Simulation summary

Crystal & Symmetry & Case & Theory & Remark & Result & experiment \\
\hline
Ti$_2$SnH$_3$ & I4/mmm & - & r2SCAN & - & calculated band gap 0.00 eV & - \\
Cu with 0.22% Y, 60 nm grains and Σ5(310) boundaries & - & - & PBE segregation energy in McLean's isotherm & - & solute left in the grains 0.029 at% & - \\
LiTl$_3$Cl$_6$ (011) & P2$_1$/c & - & r²SCAN+rVV10 & - & semilocal electron affinity 5.04 eV; semilocal ionisation energy 6.91 eV & - \\
threefold F beside Y in HfO2, 2 nm on 1 nm of SiO2 with a dipole of +0.2 V & - & - & VASP (PBEsol, Makov-Payne) & - & binding energy 0.518 eV; log10 of the threshold drift in mV -1.08; log10 of the gate leakage in A/cm² -2.00; log10 of the telegraph noise in µV 1.73 & - \\
(Ga, Sn)-codoped Ge (N_Ga = 10^20.41 cm⁻³, N_Sn = 10^20 cm⁻³, T$_{growth}$ = 750 °C) & - & - & HSE (25% exact exchange in Si, 33% in Ge) defect energies in mass action & an upper limit & log10 of the compensating charge per cm³ 12 & - \\
AuRhF$_6$ & R$\bar{3}$ & - & r2SCAN & - & formation energy -1.43 eV/atom & - \\
ThNi2Al3 & P6/mmm & - & r2SCAN & - & density 7.28 g/cm³; energy above competing phases -39 meV/atom; cohesive energy 5.00 eV/atom; states at Fermi level 0.41 per eV per atom & - \\
CdP$_2$O$_6$ & I$\bar{4}$ & ion: Mn2+ & a hybrid's calculation of manganese's light (HSE06 ΔSCF on r²SCAN+U's structure, scaled to measurement) & - & energy of Mn²⁺'s emission 2.42 eV & - \\
TiCoGe & Pnma & - & r2SCAN & - & formation energy -0.57 eV/atom & - \\
AcSb & Fm$\bar{3}$m & - & PBE & - & calculated band gap 0.00 eV & - \\
polycrystal of Cu + 0.185% In with 75 nm grains separated by Σ5(310) boundaries & - & - & our DFT code (PBE) with saddles & - & activation energy of the metal in the covered boundary 1.07 eV; solute left in the grains 0.032 at%; segregation energy -0.846 eV; log10 of the lifetime in hours 4.09 & - \\
CaAl2Si2-type BaCd$_2$As$_2$ & P$\bar{3}$m1 & - & r²SCAN+rVV10 & - & density 6.25 g/cm³; energy above competing phases -87 meV/atom; cohesive energy 3.00 eV/atom & - \\
K$_2$CeO$_3$ & C2/m & - & r2SCAN & - & density 4.20 g/cm³; energy above competing phases -122 meV/atom; cohesive energy 5.01 eV/atom & - \\
CsRbNiF6 & F-43m & - & DD-r²SCANH with spin-orbit coupling & - & excess of the least direct gap over the band gap by DD-r2SCANH 0.08 eV & - \\
Ra$_2$Rh$_5$B$_4$ (010) & Fmmm & - & r2SCAN & - & surface energy 0.66 J/m2 & - \\
NaTlF4 & I41/amd & - & HSE06 & - & calculated band gap 4.04 eV & - \\
ZrO2: monoclinic ZrO2 with 2 Al and 1 O added, and 2 Zr removed, in charge state −1, structure b21fac & - & - & our DFT code (PBEsol) & - & energy from the start -0.51 eV & - \\
Be-doped cubic BN (10^18.7 cm⁻³) grown at 1700 °C with an anion share of 1 & - & - & our DFT code (r²SCAN) & - & log10 of the holes per cm³ 18.01; supersaturation -0.854 eV & - \\
Cs$_8$S$_{11}$ & Pm & H$_{\mathrm{i}}$ & the study of a defect (r²SCAN+rVV10, against HSE06's band edges) & - & defect's formation energy in mid-gap, under the growth that favours it 0.29 eV & - \\
CdZrMo$_2$S$_6$ & P6$_3$/m & - & r2SCAN & - & density 4.87 g/cm³; cohesive energy 4.65 eV/atom & - \\
Ba3Cd2Zn4O9 & C2/m & - & LDA & - & volume 13.5 Å³/atom & - \\
ThOsIrSiP & P4/nmm & - & r2SCAN & - & density 13.22 g/cm³; energy above competing phases -8 meV/atom; cohesive energy 6.86 eV/atom; states at Fermi level 0.51 per eV per atom & - \\
stannite Cu$_2$HgSnS$_4$ & - & - & PET-MAD corrected by r²SCAN, by classical dynamics & an upper limit & log tracer diffusion coefficient of Cu (or its upper limit) at 600 K in the perfect crystal -8.31 log₁₀ of cm²/s & - \\
Si: the Si(001) surface with 1 Cl, 1 P and 4 H added, structure 1c3c06 & - & - & our DFT code (PBEsol) & - & energy from the start -0.09 eV & - \\
MoO2Cl2 & Fmm2 & - & r2SCAN & - & Fröhlich coupling α of the electrons 1.83; binding of the electrons' large polaron 139.5 meV; electronic permittivity behind the polarons 3.75; static permittivity behind the polarons 5.3; mean energy of the longitudinal polar phonons 74 meV & - \\
WC/HfO$_2$ (2 nm)/SiO$_2$ (0.4 nm) with 1 Sc in the cap plane and 3 N in the oxygen plane & - & - & VASP (PBE) & - & threshold voltage 0.338 V; log10 of the gate leakage -3.18 A/cm²; channel charge 6.98 10¹²/cm²; effective work function 4.53 eV & - \\
Sc$_3$InO (110) & Pm$\bar{3}$m & - & r2SCAN & - & work function 3.28 eV & - \\
Si$_2$O$_3$Cl$_2$ (0001) & P321 & - & band alignment in G0W0 (on r²SCAN's bands) & - & ionisation energy by G0W0 10.85 eV; electron affinity by G0W0 at the most stable face 1.10 eV & - \\
Na$_2$MoO$_4$ & Cmcm & - & DD-r²SCANH with spin-orbit coupling & - & calculated band gap 8.13 eV & Na2MoO4 (Fd-3m): optical gap = 4.57 eV (absorption edge from [F(R)hv]^2 plot, UV-Vis diffuse reflectance) \\
PaC (010) & Cmcm & - & r²SCAN+rVV10 & - & surface energy 0.94 J/m2 & - \\
C15 LaPt$_2$ & Fd$\bar{3}$m & - & PBEsol & - & magnetic moment 0.00 μB/atom & - \\
ZrVAs & I4/mmm & - & r2SCAN & - & largest atomic moment 1.15 μB; magnetisation 0.00 T; size of the spin polarisation at Fermi level 0.0 %; lead of parallel spins over the best other order -34 meV per magnetic atom & - \\